| Crystal | Space group | Method | Remark | Result | measured |
|---|---|---|---|---|---|
| CGd3Hg | Pm-3m | DFT (r2SCAN) | - | largest atomic moment 7.02 μB; magnetisation 2.16 T; size of the spin polarisation at Fermi level 37 %; lead of parallel spins over the best other order 43 meV per magnetic atom | - |
| Mo4Na4O16U | I4_1/a | DFT (r2SCAN) | - | largest atomic moment 1.69 μB; magnetisation 0.00 T; lead of parallel spins over the best other order -12 meV per magnetic atom | - |
| Na15Pb4 | I-43d | DFT (r2SCAN) | the magnetic order is undecided | largest atomic moment 0.08 μB; magnetisation 0.01 T; size of the spin polarisation at Fermi level 36 %; lead of parallel spins over the best other order 1 meV per magnetic atom | - |
| tetragonal diiron boride | - | DFT (r2SCAN) | - | largest atomic moment 2.45 μB; magnetisation 1.97 T; size of the spin polarisation at Fermi level 58 %; lead of parallel spins over the best other order 164 meV per magnetic atom | ordered moment 1.9 μB (tetragonal CuAl2-type, for Fe), saturation magnetisation 1.51 T (293 K) |
| Ca3FeRhO6 | R-3c | DFT (r2SCAN) | - | largest atomic moment 3.84 μB; magnetisation 0.00 T; lead of parallel spins over the best other order -2 meV per magnetic atom | - |
| Ge16Ni47V | I4/mmm | DFT (PBEsol) | - | largest atomic moment 0.55 μB; magnetisation 0.00 T; size of the spin polarisation at Fermi level 0.00 %; lead of parallel spins over the best other order -10 meV per magnetic atom | - |
| LuTiGe | P4/nmm | DFT (r2SCAN) | - | largest atomic moment 0.70 μB; magnetisation 0.10 T; size of the spin polarisation at Fermi level 34 %; lead of parallel spins over the best other order 13 meV per magnetic atom | - |
| S2TeY4 | R-3m | r²SCAN+rVV10 | the magnetic order is undecided | largest atomic moment 0.04 μB; magnetisation 0.01 T; size of the spin polarisation at Fermi level 50 %; lead of parallel spins over the best other order 3 meV per magnetic atom | - |
| CoGe32Sc15 | Cm | DFT (r2SCAN) | - | largest atomic moment 1.62 μB; magnetisation 0.00 T; size of the spin polarisation at Fermi level 0.00 %; lead of parallel spins over the best other order -12 meV per magnetic atom | - |
| CrPb27Sn8Te36 | Amm2 | r²SCAN+rVV10 | the magnetic order is undecided | largest atomic moment 3.81 μB; magnetisation 0.02 T; lead of parallel spins over the best other order 0.0 meV per magnetic atom | - |
| Ca23O32PdSn4 | Cmmm | r²SCANh | the magnetic order is undecided | largest atomic moment 1.32 μB; magnetisation 0.03 T | - |
| Bi3CuLa5 | P6_3/mcm | r²SCAN+rVV10 | - | largest atomic moment 0.31 μB; magnetisation 0.11 T; size of the spin polarisation at Fermi level 4 %; lead of parallel spins over the best other order 10 meV per magnetic atom | - |
| O4TiV2 | Fd-3m | r²SCAN+U+rVV10 | - | largest atomic moment 2.12 μB; magnetisation 0.00 T; lead of parallel spins over the best other order -218 meV per magnetic atom | - |
| CrTe5 | P2/m | r²SCAN+rVV10 | - | largest atomic moment 3.07 μB; magnetisation 0.00 T; size of the spin polarisation at Fermi level 0.00 %; lead of parallel spins over the best other order -10 meV per magnetic atom | - |
| Ba3O8Ti3 | Cmcm | hybrid DFT (HSE06) | - | largest atomic moment 0.66 μB; magnetisation 0.00 T; lead of parallel spins over the best other order -46 meV per magnetic atom | - |
| monoclinic yttrium nickelate perovskite | - | r²SCAN+U | - | largest atomic moment 1.48 μB; magnetisation 0.22 T; lead of parallel spins over the best other order 29 meV per magnetic atom | ordered moment 0.7 μB (monoclinic perovskite, for Ni, Ni4+ site of charge-disproportionated structure) |
| Fe3GeRh4 | P4/mmm | DFT (r2SCAN) | the magnetic order is undecided | largest atomic moment 3.48 μB; magnetisation 0.43 T; size of the spin polarisation at Fermi level 37 %; lead of parallel spins over the best other order -2 meV per magnetic atom | - |
| Fe3IrZr2 | R-3m | DFT (r2SCAN) | - | largest atomic moment 2.73 μB; magnetisation 0.83 T; size of the spin polarisation at Fermi level 16 %; lead of parallel spins over the best other order 33 meV per magnetic atom | - |
| Cd2Li5Sr3 | Cmmm | r²SCAN+rVV10 | the magnetic order is undecided | largest atomic moment 0.07 μB; magnetisation 0.03 T; size of the spin polarisation at Fermi level 15 % | - |
| AsNiO3 | P-31m | r²SCAN+U+rVV10 | - | largest atomic moment 1.70 μB; magnetisation 0.00 T; lead of parallel spins over the best other order -11 meV per magnetic atom | - |
| AsGdTe | Pnma | r²SCAN+rVV10 | - | largest atomic moment 7.05 μB; magnetisation 0.00 T; lead of parallel spins over the best other order -6 meV per magnetic atom | - |
| ordered NiSn0.9375Ge0.0625O3 | R3 | hybrid DFT (HSE06) | the magnetic order is undecided | largest atomic moment 1.73 μB; magnetisation 0.00 T; lead of parallel spins over the best other order -1 meV per magnetic atom | - |
| FeTe31Zr32 | Cm | DFT (r2SCAN) | - | largest atomic moment 2.78 μB; magnetisation 0.01 T; size of the spin polarisation at Fermi level 12 %; lead of parallel spins over the best other order 4 meV per magnetic atom | - |
| Mn12P7Sm2 | P-6 | DFT (r2SCAN) | 4f moments left out | largest atomic moment 3.80 μB; magnetisation 0.00 T; size of the spin polarisation at Fermi level 0.00 %; lead of parallel spins over the best other order -109 meV per magnetic atom | - |
| Ti4AgGaC2 | P-6m2 | DFT (r2SCAN) | the magnetic order is undecided | largest atomic moment 0.12 μB; magnetisation 0.06 T; size of the spin polarisation at Fermi level 23 % | - |
| LiPd6Pt | Fm-3m | DFT (r2SCAN) | the magnetic order is undecided | largest atomic moment 0.20 μB; magnetisation 0.13 T; size of the spin polarisation at Fermi level 6 %; lead of parallel spins over the best other order 0.0 meV per magnetic atom | - |
| Eu4O5Sr | I4/m | DFT (r2SCAN) | - | largest atomic moment 6.65 μB; magnetisation 2.00 T; size of the spin polarisation at Fermi level 87 %; lead of parallel spins over the best other order 30 meV per magnetic atom | - |
| Cu3P12ReSi8 | P1 | DFT (r2SCAN) | - | largest atomic moment 0.24 μB; magnetisation 0.00 T; lead of parallel spins over the best other order -21 meV per magnetic atom | - |
| MnGaAl3 | Imma | DFT (r2SCAN) | - | largest atomic moment 2.29 μB; magnetisation 0.00 T; size of the spin polarisation at Fermi level 0.00 %; lead of parallel spins over the best other order -52 meV per magnetic atom | - |
| Sc3InS | Pnma | r²SCAN+rVV10 | the magnetic order is undecided | largest atomic moment 0.12 μB; magnetisation 0.08 T; size of the spin polarisation at Fermi level 13 %; lead of parallel spins over the best other order 1 meV per magnetic atom | - |
| Fe4V | Fmmm | DFT (r2SCAN) | - | largest atomic moment 2.75 μB; magnetisation 0.00 T; size of the spin polarisation at Fermi level 0.00 %; lead of parallel spins over the best other order -10 meV per magnetic atom | - |
| Co4GeMn3 | P4/mmm | DFT (r2SCAN) | - | largest atomic moment 3.14 μB; magnetisation 1.65 T; size of the spin polarisation at Fermi level 92 %; lead of parallel spins over the best other order 42 meV per magnetic atom | - |